## cubic GaGe3Ni4 (Im-3m, No. 229)
HSE06 results
remark: without LO-TO splitting
top optical phonon: 226 cm-1

## tetragonal Ag2Co5 (I4/mmm, No. 139)
PBEsol results
remark: without LO-TO splitting
top optical phonon: 263 cm-1

## monoclinic tetraarsenic pentasulfide (P21, No. 4), cell parameters taken from P4S5
rVV10 results
remark: without LO-TO splitting
top optical phonon: 364 cm-1

## orthorhombic Co2MnPb3 (Cmmm, No. 65), cell parameters taken from MnCo2Sn3
PBEsol results
remark: without LO-TO splitting
top optical phonon: 271 cm-1

## tetragonal xenon difluoride (I4/mmm, No. 139), pressurized to 6 GPa
PET-OMAD-S+D3(BJ) (machine-learned potential) results
remark: without LO-TO splitting
top optical phonon: 492 cm-1

## tetragonal Ag2GeHgTe4 (I-4, No. 82), +1.5% biaxial strain parallel to (001)
SG4 results
remark: without LO-TO splitting
top optical phonon: 206 cm-1

## triclinic Al2GaIn5O12 (P1, No. 1)
r2SCAN results
remark: without LO-TO splitting
top optical phonon: 714 cm-1

## tetragonal GaIr2Mg (P4/mmm, No. 123), -1.5% biaxial strain parallel to (100)
PBEsol results
remark: without LO-TO splitting
top optical phonon: 383 cm-1

## Cd5S4Te (R3m)
MACE-MPA-0 (machine-learned potential) results
remark: without LO-TO splitting
top optical phonon: 269 cm-1

## orthorhombic As2Ga3Sb (Pmn21, No. 31)
PBEsol results
remark: without LO-TO splitting
top optical phonon: 260 cm-1

## Zr4RuCu (Cmmm), +1% biaxial strain in the (100) plane
PBEsol results
remark: without LO-TO splitting
top optical phonon: 221 cm-1

## tetragonal AlNi7 (I4/mmm, No. 139), -1.5% biaxial strain parallel to (100)
PBEsol results
remark: without LO-TO splitting
top optical phonon: 355 cm-1

## orthorhombic AgPdRhTa (Pmmm, No. 47)
HSE06 results
remark: without LO-TO splitting
top optical phonon: 230 cm-1

## Sr2PtAl (R3m), -1% uniaxial strain along [11-20]
r2SCAN results
remark: without LO-TO splitting
top optical phonon: 302 cm-1

## rhombohedral lanthanum gallate, [1-100] axis strained uniaxially by +1.2%
r2SCAN results
remark: without LO-TO splitting
top optical phonon: 711 cm-1

## cubic AlIrLiZr (F-43m, No. 216), cell parameters taken from ZrIrCuAl
HSE12s results
remark: without LO-TO splitting
top optical phonon: 431 cm-1

## orthorhombic C2GeSi5 (Amm2, No. 38)
GFN1-xTB (tight binding) results
remark: without LO-TO splitting
top optical phonon: 524 cm-1

## trigonal Al3Co2 (P-3m1, No. 164)
EAM (force field) results
remark: without LO-TO splitting
top optical phonon: 366 cm-1

## monoclinic F5Se2Si (C2/m, No. 12)
rVV10 results
remark: without LO-TO splitting
top optical phonon: 780 cm-1

## cubic Fe2InMn (Fm-3m, No. 225)
PET-OMat-S (machine-learned potential) results
remark: not the ground state; without LO-TO splitting
top optical phonon: 277 cm-1

## tetragonal CdCs3H5 (I4/mcm, No. 140)
PBEsol results
remark: without LO-TO splitting
top optical phonon: 1400 cm-1

## tetragonal Cd4SSe2Te (P-4m2, No. 115)
GAM results
remark: without LO-TO splitting
top optical phonon: 225 cm-1

## rhombohedral Ag3Ni2 (R-3m, No. 166)
EAM (force field) results
remark: without LO-TO splitting
top optical phonon: 218 cm-1

## trigonal magnesium carbonate (P321, No. 150), [0001] axis strained uniaxially by -2%
PBEsol results
remark: without LO-TO splitting
top optical phonon: 1462 cm-1
expt.: unstrained MgCO3 (R-3c): highest zone-centre phonon = 1446 cm⁻¹ (single crystal, Raman)